First-principles data

| formula | symmetry | system | functional | remark | result | lab value |
|---|---|---|---|---|---|---|
| ScMn₂O₄ | Imma, no. 74 | - | r2SCAN | - | maximum local spin moment 4.440 μ_B | - |
| Mg₃Zn₃W₂N₈ | Pm, no. 6 | (001) biaxial strain, ε = +1.5% | HSE06@PBE | - | calculated lowest direct bandgap 4.477 eV | - |
| Rb₂Au₂Zr₂PN₃ | Fmm2, no. 42 | in the unit cell of Rb₂Au₂Ti₂PN₃ | rSCAN | - | calculated lowest direct bandgap 0.777 eV | - |
| TiNbRh₄Al₂ | Pmm2, no. 25 | - | PET-OMat-S (machine-learned potential) | - | incompressibility 175 GPa | - |
| La₂Sc₂SnSi | I4mm, no. 107 | - | PET-OMAD-S (machine-learned potential) | - | lowest zone-centre optic mode frequency (negative when imaginary) 69.91 1/cm | - |
| Sc₃AlO₆ | R32, no. 155 | - | PBEsol | doubtful | me* 5.41 m_0 | - |
| SrSn₂O₃ | P4/nmm, no. 129 | - | LDA | - | atomic volume 20.0 A^3/atom | - |
| CuIn5Se8 | P-42m | -1% biaxial strain in the (001) plane | PBE | - | calculated lowest direct bandgap 0.153 eV | CuIn5Se8 (P-42m): band gap 1.32 eV (film) |
| LiMnO₂ | P2/c, no. 13 | at 2 GPa | PBE | - | me* 1.66 m_0 | - |
| SnO | Fm3̄m, no. 225 | - | MACE-MPA-0 (machine-learned potential) | doubtful: it includes the strain energy of another functional's geometry | formation energy per atom -0.91 eV atom⁻¹ | SnO (P4/nmm): formation enthalpy -280.7 kJ/mol (298 K) |
| NaNi₂O₃ | C2/m, no. 12 | - | r2SCAN | - | net spin moment 0.42 μ_B/atom | - |
| SnGeSi6 | P-42m | - | r2SCAN | - | atomic volume 22.1 A^3/atom | - |